Computed values

rhombohedral Sc4Ag2CuAl (R-3m) | DFT-LDA | enthalpy of formation: -0.34 eV/atom
O1-nickel dioxide (P-3m1), -0.8% uniaxial strain along [1-100] | HSE06+D3 (remark: doubtful) | CBM effective mass: 0.85 m0
triclinic C6H8B2O4 (P-1), +2.4% biaxial strain in the (010) plane | DFT-LDA | calculated minimum vertical band gap: 3.429 eV
tetragonal SmRhP (I41md) | GGA-PBEsol | average volume per atom: 18.9 Å3/atom
cubic MgNbFe2 (Fm-3m) | TPSS | density of states within about 0.2 eV of the Fermi energy: 1.561 states/eV per atom | mean magnitude of the group velocity on the Fermi surface: 2.114 10⁵ m/s | spin polarisation of the electronic states near the Fermi level: -48.61 % | maximum site-projected spin moment: 1.957 Bohr magnetons
orthorhombic SrCr2NiF8 (Cmmm) | HSE | maximum site-projected spin moment: 3.297 Bohr magnetons
hexagonal Fe3GaSn2 (P6/mmm) | MACE-MPA-0 (machine-learned potential) (remark: not the ground state) | bulk modulus B0: 106 GPa
GaAl4PAs4 (Imm2) | HSE | calculated minimum vertical band gap: 2.122 eV
tetragonal AuGa3As2Se2 (P-4m2) | r²SCAN | average volume per atom: 23.7 Å3/atom
tetragonal Ni2P (dinickel phosphide) (P42/mnm) | OFR2 (remark: doubtful: it includes the strain energy of another functional's geometry) | enthalpy of formation: -0.09 eV/atom; vs measured: Ni2P (P-62m): formation enthalpy -44 kcal/mol, or -0.636 eV/atom (298 K)
tetragonal Li2SrGeSe4 (I-42m), at 2 GPa | DFT-LDA | CBM effective mass: 0.33 m0
tetragonal V3Ta2Al (P4/mmm), on the lattice of V3W2Al | TM | calculated energy gap: 0.00 eV
rhombohedral MoRuCoAl9 (R3) | DFT-LDA | density of states within about 0.4 eV of the Fermi energy: 0.404 states/eV per atom | spin polarisation of the electronic states near the Fermi level: -29.20 % | maximum site-projected spin moment: 0.828 Bohr magnetons
trigonal CuPdAu7 (P-31m) | r²SCAN | average volume per atom: 16.7 Å3/atom
monoclinic In4AlN3As2 (Cm), +2% uniaxial strain along [010], other dimensions held | DFT-LDA | density of states within about 0.2 eV of the Fermi energy: 0.075 states/eV per atom
trigonal ScTiTaO6 (P-31c) | HSE | calculated minimum vertical band gap: 4.859 eV
tetragonal La2Ni2In (P4/mbm), +1.2% biaxial strain in the (100) plane | MACE-MPA-0 (machine-learned potential) | strain energy: 0.713 meV/atom | mean in-plane stress σ∥ (positive = tensile): 0.579 GPa
rhombohedral Sc2Rh4ZnPb (R-3m) | PET-OMat-S (machine-learned potential) | average volume per atom: 16.4 Å3/atom
rhombohedral Sc4Pd2AgIn (R-3m), +1% biaxial strain in the (11-20) plane, other dimensions held | r²SCAN | density of states within about 0.2 eV of the Fermi energy: 0.633 states/eV per atom | strain energy: 2.427 meV/atom | mean in-plane stress σ∥ (positive = tensile): 2.080 GPa
triclinic Au5LaS4 (P-1) | PET-MAD-S 1.6 (machine-learned potential) | bulk modulus B0: 29 GPa
hexagonal BaAl2Ga2O7 (P63/m), at 4.5 GPa | HSE | calculated minimum vertical band gap: 6.027 eV | reciprocal of the direction-averaged inverse hole effective mass: 2.122 m0
hexagonal ZrNbMo2S8 (P-6m2) | rev-vdW-DF2 | density of states within about 0.4 eV of the Fermi energy: 0.320 states/eV per atom
tetragonal Pd6NiAg (P4/mmm), +1% uniaxial strain along [001] | GGA-PBEsol | strain averaged over the two transverse directions: -0.399 %
orthorhombic ScPd (Cmmm) | DFT-LDA | average volume per atom: 16.8 Å3/atom; vs measured: ScPd (Pm-3m): volume 17.69 Å³/atom (diffraction)